DFT results

Formula; Symmetry; Case; Theory; Remark; Result; experiment
WO3; No. 129; -; PET-MAD-S 1.6 (machine-learned potential); -; lowest zone-centre optic mode frequency (negative when imaginary) -118.1 cm^-1; -
Ba2FeGaF9; P21; -; PBE+U; -; volume per atom 15.6 Å^3/atom; -
Si11C; No. 6; +1% biaxial strain parallel to (001); r²SCAN; -; "electronic DOS in a window of about ±0.4 eV centered on the Fermi energy 0.043 states/eV per atom; ΔE vs. the undeformed cell 2.602 meV per atom; average in-plane normal stress (+ tensile, − compressive) 2.289 GPa"; -
SrAl2HfO6; No. 155; under 8 GPa; HSE06@PBE; -; theoretical smallest valence-to-conduction band gap at the same k-point 5.779 eV; -
MgZn4SSe4; No. 44; -; GGA-PBEsol; -; electron effective mass 0.12 m₀; -
Mg2CdZnO4; No. 156; -; GGA-PBEsol; without LO-TO splitting; highest phonon wavenumber at q = 0 (without LO–TO splitting) 615 cm^-1; -
TiReS2Se2; No. 6; +2% biaxial strain parallel to (001); PBE+D3(BJ); -; "electronic DOS in a window of about ±0.4 eV centered on the Fermi energy 0.513 states/eV per atom; ΔE vs. the undeformed cell 6.486 meV per atom; average in-plane normal stress (+ tensile, − compressive) 2.875 GPa"; -
TaSnSe4; No. 164; -; rev-vdW-DF2; -; electronic DOS in a window of about ±0.2 eV centered on the Fermi energy 0.347 states/eV per atom; -
B2 YZn; -; -; r²SCAN; -; "electronic DOS in a window of about ±0.2 eV centered on the Fermi energy 0.896 states/eV per atom; mean carrier speed at the Fermi energy 3.898 10⁵ m/s"; -
ScTa; P-3m1; -; PBE+D3(BJ)-ATM+SOC; -; theoretical VBM–CBM gap 0.00 eV; -
BN; No. 216; -; GW (G₀W₀@LDA); -; theoretical smallest valence-to-conduction band gap at the same k-point 10.91 eV; BN (hexagonal (layered), P63/mmc): smallest direct gap 6.42 eV (film, 300 K, photocurrent excitation spectroscopy)
HfSi5N8; Pm; -; GFN1-xTB (tight binding); -; theoretical smallest valence-to-conduction band gap at the same k-point 1.830 eV; -
In7AlAs8; No. 25; +1.5% biaxial strain parallel to (001); HSE; -; theoretical smallest valence-to-conduction band gap at the same k-point 0.502 eV; -
TaNbW2; No. 12; -; PET-OMat-S (machine-learned potential); -; volume per atom 17.1 Å^3/atom; -
HfTa2NbN4; No. 187; -; WC; -; electronic DOS in a window of about ±0.2 eV centered on the Fermi energy 0.187 states/eV per atom; -
chalcopyrite ZnGeAs2; No. 122; -; GGA-PBE; -; ΔHf -0.16 eV atom⁻¹; formation enthalpy -73.2 kJ/mol
LaYLuScO6; No. 146; -; LDA (VWN); -; electron effective mass 0.57 m₀; -
Zr2PtNiSn2; No. 160; under uniaxial strain of +3% in the [1-100] direction, other dimensions fixed; PET-MAD-S 1.6 (machine-learned potential); -; "ΔE vs. the undeformed cell 11.02 meV per atom; uniaxial stress (+ tensile, − compressive) 5.550 GPa"; -
PbZn4Se5; I4/mmm; -; MACE-MPA-0 (machine-learned potential); -; volume per atom 21.8 Å^3/atom; -
Si2CGe; Cm; +3% uniaxial strain along [100], other dimensions held; GGA-PBE; -; "electronic DOS in a window of about ±0.4 eV centered on the Fermi energy 0.197 states/eV per atom; ΔE vs. the undeformed cell 8.515 meV per atom; uniaxial stress (+ tensile, − compressive) 6.017 GPa"; -
Pd2SeTe; -; freestanding sheet; optB88-vdW; -; ΔHf 0.04 eV atom⁻¹; -
Mg2AsI; No. 156; -; PET-OMat-S (machine-learned potential); -; incompressibility 38 GPa; -
YNbO4; No. 13; +1% biaxial strain parallel to (010); GGA-PBEsol; -; volume per atom 12.1 Å^3/atom; unstrained YNbO4 (C2/c): volume 12.36 Å³/atom (diffraction)
Na2LiNiO3; No. 136; -; r²SCAN; -; highest spin moment of any atom 0.740 μ_B; -